DFT results

At the HSE12 level, a monoclinic SnGaBa2As(010) slab (P21/m) (9.2 Å thick) shows a theoretical band gap E_g of 0.47 eV. According to PBEsol+SOC, a trigonal U2PN2(10-11) slab (P-3m1) (5.8 Å thick) has a net magnetization of 0.44 Bohr magnetons per atom. At the SevenNet-l3i5+D3(BJ) (machine-learned potential) level, monoclinic CdV2Br6 (C2/m) (remark: not the ground state) shows a Hill-averaged shear modulus G_H of 10.53 GPa, an E_VRH of 26.99 GPa and a Poisson's ratio ν_H in the Hill approximation of 0.282. According to BLYP+D3, the (100) surface of orthorhombic AgCuS (silver copper sulfide) (Pnma) (4.0 Å thick) has a theoretical band gap E_g of 0.19 eV. In the lab, bulk AgCuS (room-temperature orthorhombic (beta), Cmc21) shows a band gap of 1.25 eV (powder, 300 K, diffuse reflectance). At the HSE06 hybrid DFT level, a hexagonal GaAuHf4N2(11-20) slab (P-6m2) (8.0 Å thick) (remark: doubtful: it includes the strain energy of another functional's geometry) shows a γ_surf of 2.03 J/m². According to HSE06+D3, monoclinic GaAgP2S6 (C2) has a volume of 20.9 Å^3/atom. According to r2SCAN meta-GGA, orthorhombic Sc2YO4 (Cmcm) has a lattice parameter a of 3.118 angstrom, a b-axis length of 10.33 angstrom and a c of 10.30 angstrom. According to SCAN+rVV10, the neutral Zr vacancy in hexagonal ZrHf3Mg3 (P63/m) (28-site supercell) has a density of electronic states g(E) within roughly 0.4 eV on either side of the Fermi level of 0.863 states/eV per atom.